Calculated properties

| Compound | Space group | Case | experimental value | Method | V/N [Å³/atom] |
|---|---|---|---|---|---|
| monoclinic Pb₃ZrTi₂O₉ | Pm | +1.6% uniaxial strain parallel to [001] | - | r²SCAN | 14 |
| orthorhombic ordered PbCd₃Se₂Te₁.₅S₀.₅ | Fmm2 | - | - | HSE | 33 |
| monoclinic PdAu₂In₆ | C2/m | C2/m ordering | - | PET-OMat-S (machine-learned potential) | 24 |
| YAgAl | P-62m | - | - | HSE12s | 22 |
| TaTe2 | R3m | at 6 GPa | TaTe2 (C2/m) at ambient pressure: volume 26.32 Å³/atom (diffraction) | HSE06+D3(BJ) | 23 |
| rhombohedral InAlO₃ | R3c | -0.5% (0001) biaxial strain | - | SCAN | 10 |
| triclinic Lu₃CuO₆ | P-1 | +3% uniaxial strain parallel to [010] | - | r²SCAN | 12 |
| hexagonal WAu₃ | P6₃/mmc | - | - | PET-OMat-S (machine-learned potential) | 17 |
| Ba3SSe2 | P-3m1 | +2% biaxial strain in the (11-20) plane | - | HSE | 36 |
| ZnSiP2 | Pna21 | - | - | r²SCAN | 19 |
| CsCl-type CsBr | Pm-3m | - | - | r²SCAN | 40 |
| TaCo3 | P63/mmc | - | TaCo3 (Pm-3m): volume 12.36 Å³/atom (diffraction) | PET-OMat-S (machine-learned potential) | 12 |
| hexagonal CsCdCO₃F | P-6m2 | - | - | r²SCAN | 16 |
| Mo5CrN6 | C2/m | - | - | GGA-PBEsol | 10 |
| tetragonal BaYMn₄P₄ | P4/mmm | P = 4.5 GPa | - | GGA-PBEsol | 15 |
| triclinic C₁₄H₄Br₁₀ | P-1 | - | volume 17.65 Å³/atom (273 K, diffraction) | PET-OMat-S+D3(BJ) (machine-learned potential) | 17 |
| monoclinic Pd₄AgAu₂ | C2/m | - | - | r²SCAN | 16 |
| orthorhombic Zn₃SiO | Imma | - | - | r²SCAN | 15 |
| orthorhombic ordered In₀.₂₅Al₀.₇₅P₀.₂₅As₀.₇₅ | Pmm2 | -2.4% uniaxial strain parallel to [001] | - | GFN1-xTB (tight binding) | 23 |
| rhombohedral Sc₃InSe₃S₃ | R3 | - | - | r²SCAN | 23 |
| trigonal Ti₂Pt₃S₃Se₇ | P3m1 | P = 2 GPa | - | r²SCAN+D3(BJ) | 20 |
| Mg3Cd3S4Se2 | P3m1 | -3% biaxial strain in the (0001) plane | - | GGA-PBEsol | 24 |
| rhombohedral Sc₃VRu₄ | R-3m | -0.75% (0001) biaxial strain | - | r²SCAN | 15 |
| orthorhombic Sr₂MnF₆ | Cmce | - | - | GGA-PBEsol | 15 |